First-principles data

Formula & Space group & System & Theory & Vacuum work function [eV] & experimental value \\
\hline
Heusler GaNbNi2 & Fm-3m & (331)-oriented surface, spin-restricted & r2SCAN & 4.66 & - \\
In & I4/mmm & (001)-oriented surface & r2SCAN & 3.96 & In (I4/mmm): work function = 4.12 eV \\
Ti6C5 & C2/m & (10-1)-oriented surface & LDA & 4.27 & - \\
HfTe3 & P21/m & (001)-oriented surface & r²SCAN+D4 & 5.00 & - \\
PtNi2Si4 & C2/m & (101)-oriented surface, spin-restricted & r2SCAN & 4.81 & - \\
Au8Ag & I4/mmm & (411)-oriented surface & r2SCAN & 5.07 & - \\
Y2Ir3Si5 & Ibam & (101) surface & r2SCAN & 4.27 & - \\
Zr2Co2Zn & P4/mbm & (310) surface & r2SCAN & 3.91 & - \\
Ir5Sc2GeB2 & P4/mbm & (110)-oriented surface & r2SCAN & 4.48 & - \\
V8N & P42/mnm & (001) surface & r2SCAN & 3.66 & - \\
In2ZnPt2 & P-3m1 & (01-12)-oriented surface & r2SCAN & 4.64 & - \\
Nb6RuZn & P4/mmm & (312) surface & r2SCAN & 3.80 & - \\
In3HgZr2 & Cmmm & (130)-oriented surface & r2SCAN & 4.32 & - \\
Co2Pr2I & P63/mmc & (0001)-oriented surface & r2SCAN & 3.67 & - \\
Pb3La5 & P63/mcm & (10-12)-oriented surface & r2SCAN & 3.13 & - \\
Ca2Au3Ga5 & Ibam & (021) surface & r2SCAN & 4.06 & - \\
HoCoC & P42/mmc & (101) surface & r2SCAN & 3.03 & - \\
IrMn3 & P63/mmc & (0001)-oriented surface & r2SCAN & 4.56 & - \\
Pd5B & P21/c & (10-2)-oriented surface & RPBE & 4.29 & - \\
Ti6C2N & P42/mnm & (110)-oriented surface & r2SCAN & 3.51 & - \\
RhNbGe & Pnma & (012)-oriented surface & r²SCAN+rVV10 & 4.42 & - \\
Mn2Ni5Ge & Pbam & (010) surface & r2SCAN & 4.63 & - \\
NiZrGe2 & P4/nmm & (101)-oriented surface, spin-restricted & PBEsol & 4.75 & - \\
GaIr5Sc2B2 & P4/mbm & (311)-oriented surface & r2SCAN & 4.60 & - \\
Al2Mg6Sr & R-3m & (01-12)-oriented surface & r²SCAN+rVV10 & 3.26 & - \\
Sc4P3Te & R-3m & (01-18) surface & r2SCAN & 3.71 & - \\
Co7Mn2Er3 & R-3m & (10-11)-oriented surface & r2SCAN & 3.05 & - \\
6R-CaSi2 & - & (10-14)-oriented surface & r²SCAN+rVV10 & 4.04 & - \\
Cu2GeTe3 & Imm2 & (010)-oriented surface & r²SCAN+rVV10 & 4.68 & - \\
LaPd2Ge2 & I4/mmm & (103) surface & r2SCAN & 3.86 & - \\
CrTa2B2 & P4/mbm & (310)-oriented surface, spin-restricted & r²SCAN+rVV10 & 4.54 & - \\
Au4Cu3Mg & I4/mmm & (100)-oriented surface & r2SCAN & 4.59 & - \\